First-principles data

orthorhombic ZrCuAgS3 (space group Cmcm, no. 63) | r2SCAN meta-GGA | theoretical E_gap: 0.80 eV
triclinic ordered MgSnSb0.5P0.5As (space group P1, no. 1), m/n superlattice, m = 2, n = 2 | MS-B86bl | theoretical E_gap: 0.78 eV
VRu3 (space group Pm-3m) | r2SCAN meta-GGA | density of states within about 0.4 eV of the Fermi energy: 1.098 states/eV per atom
cubic PbSnTi6 (space group F4132, no. 210), m/n superlattice, m = 2, n = 2 | r2SCAN+rVV10 | volume: 18.0 A^3/atom
NbMoWAl (space group P4/mmm), 1 + 1 superlattice | r2SCAN meta-GGA | density ρ: 10.36 g cm⁻³ | mean nearest-neighbour (NN) spacing: 2.755 angstrom | lattice constant a: 4.327 angstrom | unit-cell edge length c: 6.842 angstrom | mean bond length at the W site for 14-fold coordination: 2.941 angstrom | mean bond length at the Mo site for 14-fold coordination: 2.937 angstrom
Pb2CdS3 (space group Immm) | PET-OMAD-S (machine-learned potential) | incompressibility: 57 GPa
rhombohedral ordered Hf2In0.5Ga0.5C (space group R-3m, no. 166), m/n superlattice, m = 1, n = 1 | PET-MAD-S 1.6 (machine-learned potential) | C44: 73.35 GPa | ν_H: 0.199 | aggregate compressional wave velocity V_P: 4.630 km s⁻¹ | transverse acoustic velocity v_T in polycrystalline form: 2.840 km s⁻¹ | Debye temperature Θ_D from the average sound velocity: 364.4 K
tetragonal ordered Ta0.5Nb0.5Zn2Tl (space group P4/mmm, no. 123), m/n superlattice, m = 1, n = 1 | DFT (PBEsol) | density of states within about 0.4 eV of the Fermi energy: 0.313 states/eV per atom
monoclinic Pd3Ni3Co2Fe2 (space group Pc, no. 7), m/n superlattice, m = 2, n = 2 | DFT (PBEsol) | mean bond length at the Ni site for 12-fold coordination: 2.561 angstrom | mean bond length at the Pd site for 12-fold coordination: 2.593 angstrom
orthorhombic Cr5Mo (space group Cmmm, no. 65) | r2SCAN meta-GGA | density of states within about 0.4 eV of the Fermi energy: 0.691 states/eV per atom
tetragonal ordered AgAl0.5Ga0.5S2 (space group I-4, no. 82), m/n superlattice, m = 1, n = 1 | PET-OMAD-S+D3(BJ) (machine-learned potential) | Debye temperature Θ_D from the average sound velocity: 218.8 K
HfTiNb4 (space group C2/m), 2 + 2 superlattice | HISS (remark: doubtful: the cells may differ in a second way, such as a distortion that only some of them made, so their differences needn't come from the stated change) | density of states within about 0.4 eV of the Fermi energy: 0.823 states/eV per atom
hexagonal InSc2S (space group P63/mmc, no. 194) | PBEsol+SOC | theoretical E_gap: 0.00 eV
trigonal ordered SrNiCuSi0.5Ge0.5 (space group P3m1, no. 156), m/n superlattice, m = 2, n = 2 | r2SCAN meta-GGA | volume: 19.3 A^3/atom
monoclinic BiHg2SbAs2 (space group Pc, no. 7), m/n superlattice, m = 2, n = 2 | DFT (PBEsol) | density ρ: 9.067 g cm⁻³ | mean nearest-neighbour (NN) spacing: 2.831 angstrom | lattice constant a: 6.374 angstrom | b lattice parameter: 7.901 angstrom | unit-cell edge length c: 6.859 angstrom | angle between the a and c axes of the conventional cell: 110.8 degrees
tetragonal RuCo2Cr (space group I-4m2, no. 119) | r2SCAN meta-GGA | formation energy per atom: 0.30 eV/atom
monoclinic LuLaO3 (space group P2/c, no. 13), m/n superlattice, m = 2, n = 2 | DFT (PBEsol) | theoretical E_gap: 3.72 eV [observed: LuLaO3 (perovskite, Pnma): optical gap 5.6 eV]
orthorhombic LaTeO (space group Cmce, no. 64) | LAK | density of states within about 0.4 eV of the Fermi energy: 0.147 states/eV per atom
HfTiWAl2Ga (space group P2/m), 2 + 2 superlattice | HSE06 hybrid DFT | density of states within about 0.4 eV of the Fermi energy: 0.446 states/eV per atom
rhombohedral SmLiTeSe (space group R-3m, no. 166), m/n superlattice, m = 2, n = 2 | DFT (PBEsol) | density ρ: 5.875 g cm⁻³ | mean nearest-neighbour (NN) spacing: 2.906 angstrom | lattice constant a: 4.239 angstrom | unit-cell edge length c: 39.66 angstrom | mean bond length at the Se site for 6-fold coordination: 2.879 angstrom | mean bond length at the Te site for 6-fold coordination: 3.033 angstrom
Mn2SSe2, 2D slab, bilayer, parallel stacking, Se over Se | r2SCAN+rVV10+SOC | total magnetic moment per atom: 1.60 μ_B/atom
monoclinic Y2SrSe2S2 (space group P2/m, no. 10), m/n superlattice, m = 3, n = 3 | WC | theoretical E_gap: 1.22 eV
BaSrCaMgCd2Sb2As2 (space group Cm), 2 + 2 superlattice | MACE-MPA-0 (machine-learned potential) | formation energy per atom: -0.77 eV/atom
MoSi2-type Au2Al (space group I4/mmm) | WC | density of states within about 0.4 eV of the Fermi energy: 0.238 states/eV per atom
rhombohedral In4AuSb (space group R-3m, no. 166) | r2SCAN+D3(BJ)-ATM | density of states within about 0.4 eV of the Fermi energy: 0.391 states/eV per atom
zircon-type ScPO4 (space group I41/amd) | HSE06 hybrid DFT | volume: 10.5 A^3/atom [observed: volume 10.43 Å³/atom (diffraction)]
Ta2Rh2Cu2Ni3Pt3 (space group R3m), 1 + 1 superlattice | HSE06 hybrid DFT | theoretical E_gap: 0.00 eV
tetragonal AgTlS (space group P4/nmm, no. 129) | r2SCAN meta-GGA | formation energy per atom: -0.28 eV/atom [observed: AgTlS (phase not stated): formation enthalpy -73.3 kJ/mol (298 K, EMF)]
orthorhombic Sn4Pd (space group Ccce, no. 68) | PET-MAD-S 1.6 (machine-learned potential) | volume: 24.2 A^3/atom [observed: volume 23.55 Å³/atom (diffraction)]
LuHfMnNi2 (space group Pmmm), 1 + 1 superlattice | PET-OMat-S (machine-learned potential) | incompressibility: 107 GPa
Heusler FeCo2Ge (space group Fm-3m) | PET-OMat-S (machine-learned potential) | G_VRH: 62.95 GPa | Young's modulus E in the Hill approximation: 167.9 GPa | C11: 208.8 GPa | C12: 147.4 GPa | C44: 101.3 GPa | ν_H: 0.333
tetragonal VTa2 (space group P4/mmm, no. 123) | DFT (PBEsol) | formation energy per atom: 0.03 eV/atom